DFT results

monoclinic SiGe(010) surface in Cm, #8, H-capped slab of thickness 7.9 Å / LDA / IP 4.56 eV
MgPSe3, free-standing 2D crystal / GGA-PBEsol / IP 5.91 eV
monoclinic SrCuBiS3(001) surface in P21/m, #11, 8.4 Å thick film / HSE / IP 5.34 eV
orthorhombic LaO2(010) surface in Amm2, #38, 3.7 Å thick film / GGA-PBEsol / IP 3.77 eV
rhombohedral BaPb2C2O6F2 in R-3m, #166, free-standing 2D crystal, 1 layer thick / HSE12s / IP 6.30 eV
tetragonal Hg2SSe(110) surface in I-42d, #122, 6.4 Å thick film / r²SCAN+rVV10 / IP 5.60 eV
tetragonal Rb2N3I(100) surface in P4/mbm, #127, 9.3 Å thick film / HISS / IP 6.31 eV
NiS6F2 in C2/m, sheet, 2 layers / r²SCAN+rVV10 (remark: not the ground state) / IP 5.94 eV
Ba2CdP2 in Cmc21, (100) surface, 8.9 Å film / GGA-PBEsol / IP 3.39 eV
Cs2RhF4Cl2 in I4/mmm, (100) surface, 13.8 Å film / r²SCAN / IP 6.63 eV
monoclinic Cu2Ge3O8(100) surface in C2/m, #12, 14.4 Å thick film / mBEEF (remark: not the ground state) / IP 6.20 eV
trigonal CdGa2HfO6(11-20) surface in P-3m1, #164, 6.8 Å thick film / HSE / IP 6.58 eV
Rb2CdF2Cl2, (100)-cut slab, ≈9-Å-thick layer with the outermost Cd substituted by Zn, indices in the ordered crystal's lattice basis / vdW-DF-cx / IP 5.92 eV
ceria (CeO2) in Fm-3m, (111) surface, 9.3 Å film / HSE / IP 7.22 eV; vs experimental value: CeO2 (Fm-3m): ionisation energy 7.7 eV (film, (111) face, photoelectron spectroscopy)
monoclinic K2MgGeS4(100) surface in C2, #5, 10.6 Å thick film / HISS+SOC / IP 6.73 eV
CdHg4Se2Te3 in R3m, (11-20) surface, 9.0 Å film / LDA / IP 5.25 eV
U2O4BrCl, free-standing 2D crystal / optB86b-vdW+U+SOC / IP 7.57 eV
monoclinic BiIn2SbTe6 in Pm, #6, free-standing 2D crystal, 1 layer thick / r²SCAN+D4 (remark: doubtful) / IP 5.13 eV
Ge2Si2C in Cm, (010) surface, 3.6 Å film / LDA / IP 5.03 eV
Ba4PbAt4, (001)-cut slab, ≈11-Å-thick layer with the outermost At substituted by Cl, indices in the ordered crystal's lattice basis / TASK / IP 1.85 eV
monoclinic TiSnS3Se in Cm, #8, free-standing 2D crystal, 2 monolayers / HSE06+D3(BJ) (remark: doubtful) / IP 6.69 eV
triclinic Ba2PN3(001) surface in P-1, #2, 6.3 Å thick film / GGA-PBEsol / IP 1.40 eV
monoclinic LiAuS2(100) surface in C2/m, #12, 16.8 Å thick film / HSE / IP 6.35 eV
tetragonal In4GaAs2Sb3(100) surface in I-4m2, #119, 8.9 Å thick film / AM05 / IP 4.39 eV